{"compound": "ZnGeN2", "space_group": "P-6m2", "method": "PBE+D3(BJ)", "remark": "without LO-TO splitting", "highest zone-center phonon frequency [cm⁻¹]": 636, "measured": "ZnGeN2 (Pna21): highest zone-centre phonon = 785.9 cm⁻¹ (single crystal, polarized micro-Raman)"}
{"compound": "Ca2TiNbO6", "space_group": "P4/mmm, #123", "system": "in the Sr2TiNbO6 lattice", "method": "GGA-PBEsol", "mean distance to the nearest neighbour [Å]": 2.139, "mean distance from the Ca site to its 12 nearest neighbours [Å]": 2.800}
{"compound": "Li2FeTe2", "space_group": "P-4m2, #115", "system": "magnetic ordering: ferromagnetic", "method": "r²SCAN", "theoretical band gap [eV]": 0.00}
{"compound": "Al2AsSb", "space_group": "P3m1", "method": "PBE+D3(BJ)", "theoretical band gap [eV]": 0.37}
{"compound": "K2PdC2", "space_group": "P-3m1, #164", "method": "GGA-PBE", "volume [Å³ per atom]": 24.8}
{"compound": "Ga3Te2S", "space_group": "P3m1", "system": "P3m1 order with 33% unlike pairs", "method": "PET-MAD-S 1.6 (machine-learned potential)", "remark": "doubtful: a label or description may not fit the structure that was computed", "energy relative to the P-3m1 order with 33% unlike pairs [meV/atom]": -0.009}
{"compound": "Ti3HfCP3", "space_group": "R3m", "system": "-4.5% uniaxial strain along [0001], other dimensions held", "method": "revPBE", "density of states within about 0.2 eV of the Fermi level [states/eV per atom]": 0.497, "energy relative to the unstrained cell [meV/atom]": 23.77, "uniaxial stress, positive in tension [GPa]": -11.61}
{"compound": "SnBiSbTe4", "space_group": "R3m, #160", "method": "rVV10", "remark": "without LO-TO splitting", "highest zone-center phonon frequency [cm⁻¹]": 148}
{"compound": "In2GaP3", "space_group": "P3m1, #156", "system": "under uniaxial strain of +1.5% in the [0001] direction", "method": "GGA-PBEsol", "lattice constant a [Å]": 4.039, "lattice constant c [Å]": 10.11, "density [g/cm³]": 4.561, "mean distance to the nearest neighbour [Å]": 2.455, "shortest distance from P to its first shell of neighbours [Å]": 2.369, "longest distance from P to its first shell of neighbours [Å]": 2.567}
{"compound": "LaMnZn2", "space_group": "P4/mmm, #123", "system": "spins antiparallel between neighbouring (110) planes", "method": "GGA-PBEsol", "net magnetic moment [μB per atom]": 0.00}
{"compound": "GeS", "space_group": "R3m, #160", "system": "under biaxial strain of -3% in the (0001) plane", "method": "rev-vdW-DF2", "energy relative to the unstrained cell [meV/atom]": 12.13, "mean in-plane stress, positive in tension [GPa]": -3.055}
{"compound": "α-cristobalite SiO2", "space_group": "P41212", "method": "PBE+D3", "formation energy [eV per atom]": -2.80, "measured": "formation enthalpy = -909.5 kJ/mol (α-cristobalite, 298 K)"}
{"compound": "Pb2ZrTiO6", "space_group": "Pmm2", "system": "-1.5% biaxial strain in the (100) plane", "method": "GGA-PBE", "remark": "doubtful", "mean electron effective mass [electron masses]": 0.32}
{"compound": "Mg", "space_group": "Im-3m", "method": "GGA-PBE", "density of states within about 0.2 eV of the Fermi level [states/eV per atom]": 0.429, "elastic constant C11 [GPa]": 35.01, "elastic constant C12 [GPa]": 36.58, "elastic constant C44 [GPa]": 30.70}
{"compound": "PbHgS2", "space_group": "P3m1", "method": "mBJ", "hole mass (harmonic mean over directions) [m_e]": 0.805}
{"compound": "SnP2S6", "system": "free-standing 2D crystal", "method": "GGA-PBE", "ionization potential [eV]": 6.33}